Simulation summary

cubic GaAl₃N₄ [P-43m, no. 215]
functional: DFT-PBEsol
lowest optical phonon at the zone centre (negative if imaginary): 242.7 cm⁻¹
mean electronic relative permittivity: 4.922
long-wavelength refractive index (mean over directions): 2.219
birefringence (extraordinary less ordinary index): 0.000

rhombohedral In₂TeS [R-3m, no. 166]
functional: DFT-PBE
density of states within about 0.2 eV of the Fermi level: 0.521 states/eV per atom
mean Fermi velocity: 6.819 10⁵ m/s

tetragonal BST 50/50 (BaSrTi₂O₆) [P4/mmm, no. 123], shear strain of +4.5% between the [110] and [001] directions
functional: GLLB-SC
theoretical smallest direct gap: 3.690 eV
experiment: BaSrTi2O6 (alloy, Pm-3m): smallest direct gap = 3.96 eV (film, optical transmittance)

LaPt2GeSn [Pmm2], -1.5% uniaxial strain along [001]
functional: DFT-PBEsol
volume: 21 Å³ per atom

ε-diindium trisulfide
functional: HSE06@PBE
theoretical smallest direct gap: 1.296 eV
experiment: In2S3 (β, I41/amd): smallest direct gap = 2.03 eV (300 K, optical)

hexagonal Ca₃BPO₃ [P6₃/mmc, no. 194]
functional: optB86b-vdW
remark: doubtful: it includes the strain energy of another functional's geometry
energy of formation: -2.6 eV per atom

cubic zinc telluride, (001) plane strained biaxially by +1.6%
functional: DFT (r2SCAN)
remark: without LO-TO splitting
top optical phonon: 172 cm⁻¹
experiment: unstrained ZnTe (zinc blende, F-43m): highest zone-centre phonon = 177 cm⁻¹ (single crystal, 300 K, off-resonance Raman)

rhombohedral lithium hexachloroniobate (LiNbCl₆) [R-3, no. 148]
functional: DFT-PBE
lowest optical phonon at the zone centre (negative if imaginary): 68.40 cm⁻¹